## hexagonal As3CsTh2 (space group P6_3/mmc, no. 194)
r2SCAN+rVV10 results
theoretical least direct gap: 1.06 eV

## cubic Hg3In2O12Te2 (space group Pn-3, no. 201)
HSE06 results
theoretical least direct gap: 1.32 eV
theoretical band gap with spin-orbit coupling: 1.25 eV

## MgZnSbN3 (space group Cmc21)
HSE06 results
theoretical least direct gap: 1.11 eV
theoretical band gap with spin-orbit coupling: 1.12 eV

## Sr2Ag2SeSF2 (space group Pmma)
r2SCAN+rVV10 results
theoretical least direct gap: 1.63 eV

## alpha-Al2S3 (space group P6_1, no. 169)
HSE06 results
theoretical least direct gap: 4.03 eV
measured: band gap = 4.1 eV (α, 300 K)

## Cu19O10 (space group P2/m)
r2SCAN+U+rVV10 results
theoretical least direct gap: 0.64 eV

## orthorhombic BiO2 (space group Pna2_1, no. 33)
HSE06 results
theoretical least direct gap: 2.28 eV
measured: BiO2 (C2/c): optical gap = 2.0 eV (at an unstated temperature)

## orthorhombic CsCuSe3Th (space group Cmcm, no. 63)
HSE06 results
theoretical least direct gap: 2.67 eV
theoretical band gap with spin-orbit coupling: 2.58 eV
density: 5.89 g/cm³
energy above competing phases: -96 meV/atom

## RbZn3RhSe5 (space group R3m)
HSE06 results
theoretical least direct gap: 2.31 eV
density: 5.51 g/cm³

## cubic B6CaO10 (space group P2_13, no. 198)
HSE06 results
theoretical least direct gap: 7.32 eV

## monoclinic ordered In0.5Al0.5I2 (space group P2_1/m, no. 11)
HSE06 results
theoretical least direct gap: 3.45 eV
theoretical band gap with spin-orbit coupling: 3.33 eV

## tetragonal Cd6Cs2S7 (space group P-42_1m, no. 113)
r2SCAN+rVV10 results
theoretical least direct gap: 1.75 eV

## orthorhombic O5SSn (space group P2_12_12_1, no. 19)
HSE06 results
theoretical least direct gap: 4.17 eV
density: 3.96 g/cm³

## trigonal AlCNSi (space group P3m1, no. 156)
r2SCAN results
theoretical least direct gap: 4.34 eV

## ZnAs2O4 (space group P42/mbc)
HSE06 results
theoretical least direct gap: 4.26 eV
theoretical band gap with spin-orbit coupling: 4.19 eV

## monoclinic O6P4 (space group P2_1/m, no. 11)
HSE06 results
theoretical least direct gap: 4.89 eV

## trigonal Ge3InN3O3 (space group P-31m, no. 162)
HSE06 results
theoretical least direct gap: 3.90 eV
theoretical band gap with spin-orbit coupling: 3.68 eV
density: 5.54 g/cm³
energy above competing phases: 83 meV/atom

## triclinic F2HKO6Te2 (space group P1, no. 1)
HSE06 results
theoretical least direct gap: 3.55 eV
theoretical band gap with spin-orbit coupling: 3.55 eV

## orthorhombic FO2V (space group Cmcm, no. 63)
HSE06 results
theoretical least direct gap: 3.01 eV

## hexagonal AgBaSb (space group P6_3/mmc, no. 194)
HSEsol results
theoretical least direct gap: 1.04 eV
density: 6.64 g/cm³
energy above competing phases: -133 meV/atom

## orthorhombic C5Lu2N10Th (space group Pmmm, no. 47)
r2SCAN results
theoretical least direct gap: 1.97 eV

## tetragonal As4Ga2MgSi (space group I-42m, no. 121)
HSE06 results
theoretical least direct gap: 1.53 eV
density: 4.40 g/cm³
energy above competing phases: 14 meV/atom

## monoclinic O11Sb8 (space group Cm, no. 8)
r2SCAN+rVV10 results
theoretical least direct gap: 2.42 eV

## WMoO6 (space group R3)
r2SCAN+U results
theoretical least direct gap: 2.71 eV

## rhombohedral Bi2S2Te (space group R-3m, no. 166)
HSE06 results
theoretical least direct gap: 1.13 eV

## monoclinic GaO12Ti3Tl9 (space group Pm, no. 6)
HSE06 results
theoretical least direct gap: 2.71 eV
theoretical band gap with spin-orbit coupling: 2.28 eV

## rhombohedral Al3CuO6 (space group R3, no. 146)
HSE06 results
theoretical least direct gap: 2.88 eV

## orthorhombic AgCaGaMg2Te5 (space group C222_1, no. 20)
HSE06 results
theoretical least direct gap: 2.11 eV
theoretical band gap with spin-orbit coupling: 1.89 eV

## β-P2Zn
HSE06 results
theoretical least direct gap: 1.44 eV
measured: band gap = 1.6 eV (beta, monoclinic, exciton optical spectroscopy)

## triclinic Hf3O24RaV8 (space group P-1, no. 2)
r2SCAN+U results
theoretical least direct gap: 1.24 eV

## LiSrZnAlO4 (space group I-4)
r2SCAN results
theoretical least direct gap: 3.97 eV

## orthorhombic CuO5TaTi (space group Pnma, no. 62)
HSE06 results
theoretical least direct gap: 2.72 eV